Task: estimate the PET-MAD-S 1.6 (machine-learned potential) result for cubic NbIr2Al (Fm-3m, cubic).
Answer: volume 15.3 Å³ per atom

Task: estimate the PBEsol+D3 result for trigonal Al3As2Sb (P3m1, trigonal).
Answer: volume 25.0 Å³ per atom

Q: What does PET-OMat-S (machine-learned potential) give for monoclinic B3PAsSb (Cm, monoclinic)?
A: The volume is 14.5 Å³ per atom.

Q: What does rVV10 give for trigonal nickel perrhenate (P-3m1, trigonal) ((0001) plane strained biaxially by +1%)?
A: The volume is 15.5 Å³ per atom.

Task: estimate the DFT-HSE06 result for hexagonal LaCu2Ga3 (P6/mmm, hexagonal).
Answer: volume 17.6 Å³ per atom

Q: What does EAM (force field) give for cubic AlAu3 (Pm-3m, cubic)?
A: The volume is 17.0 Å³ per atom.

Q: What does DFT-PBEsol give for trigonal B3AlP2Sb2 (P3m1, trigonal)?
A: The volume is 16.9 Å³ per atom.

Q: What does DFT-r2SCAN give for monoclinic Ag2Al2TeS3 (C2, monoclinic)?
A: The volume is 23.3 Å³ per atom.

Task: estimate the DFT-r2SCAN result for rhombohedral Ga5P4Sb (R3m, rhombohedral) (external pressure of 6 GPa).
Answer: volume 20.4 Å³ per atom

Task: estimate the PET-OMAD-S (machine-learned potential) result for orthorhombic HfNbMo2C4 (Pmm2, orthorhombic).
Answer: volume 10.9 Å³ per atom

Task: estimate the PET-OMat-S (machine-learned potential) result for monoclinic Rb2CaThO4 (P2/m, monoclinic) ((010) plane strained biaxially by +1.2%).
Answer: volume 19.3 Å³ per atom

Q: What does DFT-r2SCAN give for Ta2ZrMoC4 (Pmmm)?
A: The volume is 11.3 Å³ per atom.

Q: What does HSE03 give for monoclinic TiPt2Ge3 (Pm, monoclinic)?
A: The volume is 16.8 Å³ per atom.

Q: What does DFT (LDA) give for cubic Fe2AlGe (Fm-3m, cubic)?
A: The volume is 11.0 Å³ per atom.

Task: estimate the r2SCAN+rVV10 result for rhombohedral niobium gallium carbide (R-3m, rhombohedral).
Answer: volume 14.5 Å³ per atom

Q: What does DFT-HSE06 give for rhombohedral Zn2HfSnO6 (R3, rhombohedral)?
A: The volume is 11.5 Å³ per atom.

Task: estimate the PET-MAD-S 1.6 (machine-learned potential) result for tetragonal HfPt2Au (I4/mmm, tetragonal).
Answer: volume 16.7 Å³ per atom

Q: What does DFT-r2SCAN give for trigonal InGa4BAs6 (P3m1, trigonal)?
A: The volume is 22.2 Å³ per atom.

Q: What does Stillinger-Weber (force field) give for rhombohedral Hg2Zn3S2Se3 (R3m, rhombohedral)?
A: The volume is 23.7 Å³ per atom.

Q: What does DFT-r2SCAN give for NbAu (Pmma)?
A: The volume is 17.3 Å³ per atom.

Task: estimate the DFT (LDA) result for tetragonal HgTl2ClF (I-4m2, tetragonal).
Answer: volume 26.6 Å³ per atom

Q: What does DFT-HSE06 give for tetragonal Cs2TlVSe4 (I-42m, tetragonal) (-0.75% [110] uniaxial strain)?
A: The volume is 36.7 Å³ per atom.

Q: What does PET-MAD-S 1.6+D3(BJ) (machine-learned potential) give for chalcopyrite AgAlS2 (I-42d)?
A: The volume is 20.9 Å³ per atom.
Experimentally, it has a volume of 20.80 Å³/atom (diffraction).

Q: What does rev-vdW-DF2 give for CdO (Fm-3m) (-0.75% biaxial strain in the (110) plane)?
A: The volume is 13.4 Å³ per atom.
When unstrained CdO (Fm-3m) is measured, the volume is 12.94 Å³/atom (diffraction).